First-principles data

ordered AlP₀.₅As₀.₂₅Sb₀.₂₅ (Pm, #6) by r²SCAN -> atomic volume 23.2 Å³/atom
HfSiS (P4/nmm) by r²SCAN -> atomic volume 16.6 Å³/atom; vs observed: volume 16.52 Å³/atom (diffraction)
ordered Sn₀.₅Si₀.₅O₂ (P2₁, #4) by BLYP (remark: doubtful: it relaxed to a cell whose proportions differ from the given one's by over 8%) -> atomic volume 15.9 Å³/atom
PbCrO₄ (Cmmm, #65) by GGA-PBEsol -> atomic volume 11.7 Å³/atom; vs observed: PbCrO4 (P21/c): volume 14.62 Å³/atom (diffraction)
epsilon-FeSi-type NiSi by LDA -> atomic volume 10.8 Å³/atom; vs observed: NiSi (Pnma): volume 12.09 Å³/atom (diffraction)
AlB2-type TiB2 (P6/mmm) by r2SCAN+rVV10 -> atomic volume 8.5 Å³/atom; vs observed: volume 8.59 Å³/atom (diffraction)
ordered Zn₀.₅Cd₀.₂₅Hg₀.₂₅S (P-42m, #111) by Stillinger-Weber (force field) -> atomic volume 22.2 Å³/atom
Mg3Zn2O5 (C2/m) by LDA -> atomic volume 9.2 Å³/atom
ThCr2Si2-type BaRh2As2 (I4/mmm) by MACE-MPA-0 (machine-learned potential) -> atomic volume 22.3 Å³/atom
MgCdO2 (P4/mmm) by GGA-PBE -> atomic volume 12.0 Å³/atom
CdZnPF (P-6m2) by LDA -> atomic volume 17.5 Å³/atom
TaNbO₅ (Pmc2₁, #26) by MACE-MPA-0 (machine-learned potential) -> atomic volume 17.6 Å³/atom